Computed values

Hg at the Ga position in orthorhombic perovskite GaLaO3 (1 out of 8) was studied in DFT (r2SCAN), where its substitution energy equals 6.83 eV.
yttrium aluminum oxide (Y3AlO) [R-3m, #166] was studied in HISS, where its density of states within about 0.4 eV of the Fermi level equals 0.540 states/eV per atom.
Within hybrid DFT (HSE06), the (110) facet of Rh4CoGa5 intermetallic [P4/mmm, #123] (4.2 Å slab) is found to have a net moment of 0.16 μB per atom.
Within HISS+SOC, the (010) facet of indium gallium aluminum antimonide (InGa4AlSb6) [Cm, #8] (6.5 Å slab) is found to have an electron affinity of 4.27 eV.
The (11-20) facet of AlZnAsSe [R3m, #160] (4.0 Å slab) was studied in DFT (PBEsol), where its surface energy equals 0.51 J/m².
TiPt3TeSe7 [Cm, #8] was studied in HSE06+D3(BJ), where its density of states within about 0.4 eV of the Fermi level equals 0.073 states/eV per atom.
Within DD-r2SCANH, a neutral vacant Al site in AlBrI2 [Cm, #8] (36-atom simulation cell) (remark: doubtful) is found to have a net spin moment of the cell of 1 μB.
Within DFT (LDA), Bi substituting for Ge (site 1 of 2) in GeS2 [Fdd2] (1 in 12) (remark: doubtful: it includes the strain energy of another functional's geometry) is found to have a substitution energy of 1.44 eV.
Sr2PtZn3Ge4 [P-4m2] was studied in TM, where its density of states within about 0.4 eV of the Fermi level equals 0.353 states/eV per atom.
Within hybrid DFT (HSE06), baddeleyite-type ScOF is found to have a calculated smallest direct gap of 6.505 eV.
cesium rubidium magnesium phosphide (CsRbMg2P2) [P4mm, #99] was studied in TASK, where its mean electron mass equals 0.43 electron masses.
Within DFT (r2SCAN), Sn at the Nb position (6-fold site) in hexagonal perovskite Nb4Ba5O15 (1 out of 4) is found to have a lattice constant a of 5.828 Å, a lattice constant c of 11.85 Å, a mean distance from the doped site to its 6 nearest neighbours of 2.075 Å and a change in volume per atom of 0.905 %.
Within r2SCAN+D3(BJ), a freestanding sheet of calcium mercury bromide (Ca2HgBr6) [C2/m, #12] (thickness 1 layer) is found to have an ionization potential of 7.49 eV.
columbite TiO2 was studied in DFT (r2SCAN), where its lattice constant a equals 4.546 Å, its lattice constant b equals 5.513 Å and its lattice constant c equals 4.894 Å. Experiment gives TiO2 (Pbcn) a = 4.531, b = 5.501, c = 4.906 Å (powder, on the paper's own axes).
Within hybrid DFT (HSE06), IrRh2Al4 intermetallic [Cmmm, #65] is found to have an elastic Debye temperature of 436.2 K.
Within DFT (r2SCAN), the (100) facet of Hg4CdSSe4 [I-4m2, #119] (6.4 Å slab) is found to have a mean distance to the nearest neighbour of 2.591 Å, a distance between the film's outermost nuclei of 4.754 Å and a shortest distance between two atoms of 2.504 Å.
Pt3TeS4Se [R3, #146] was studied in HSE06+D3, where its volume equals 19.8 Å³ per atom.
Within DFT (r2SCAN), a neutral vacant Zn site in barium calcium zinc selenide (BaCa2ZnSe4) [Cmcm, #63] (vs. pure elements, 32 atoms/cell) is found to have a defect formation energy of 3.50 eV.
A neutral vacant Cd site (site 3 of 3) in ordered Cd0.5Zn0.5S [P3m1, #156] (36-atom simulation cell) was studied in DFT (PBEsol) (remark: doubtful: the moment doesn't fit the electron count, so bands are partly filled on this k-mesh), where its net spin moment of the cell equals 0.692 μB and its largest spin moment on one atom equals 0.087 μB.
A neutral vacant Pd site (8-fold site) in palladium telluride (Pd3Te4) [C2/m, #12] (in the palladium-rich limit, using a cell of 28 atoms) was studied in hybrid DFT (HSE06) (remark: doubtful: it includes the strain energy of another functional's geometry), where its defect formation energy equals 0.97 eV.
A (0001) film of Ir3Rh (about 11 Å thick) was studied in SG4, where its density of states within about 0.2 eV of the Fermi level equals 1.345 states/eV per atom.
Within DFT (PBEsol), Hf9Re4O3 [P63/mmc] is found to have a density of states within about 0.4 eV of the Fermi level of 0.615 states/eV per atom.
Within mBEEF, a freestanding sheet of Mo6Ta6S11NSe12 (remark: doubtful) is found to have a work function of 6.14 eV.
Within DFT (r2SCAN), V2Rh3 intermetallic [Immm, #71] is found to have a volume of 13.5 Å³ per atom.